Computed values

monoclinic Ca$_3$Al$_2$As$_4$ (space group C2/c) by r2SCAN meta-GGA -> volume 24 Å³ per atom
rhombohedral Tl$_2$NiPtO$_6$ (space group R3) by r²SCAN+U -> net magnetic moment 0.0 μB per atom
ferroelectric LiTaO$_3$ (space group R3c) by DFT (PBEsol) -> theoretical band gap 3.8 eV [experiment: band gap = 4.8 eV (powder, UV-vis diffuse reflectance)]
rock-salt PbPo by r²SCAN+rVV10, harmonic -> lowest optical phonon at Γ (negative if imaginary) by r2SCAN 18 cm⁻¹, highest phonon at Γ without the LO shift by r2SCAN 18 cm⁻¹, lowest phonon among the waves that double the cell (negative if imaginary) by r2SCAN 15 cm⁻¹, most imaginary phonon (negative, or 0 if there is none) by r2SCAN 0 cm⁻¹, top of the phonon spectrum by r2SCAN 99 cm⁻¹, mean phonon frequency by r2SCAN 57 cm⁻¹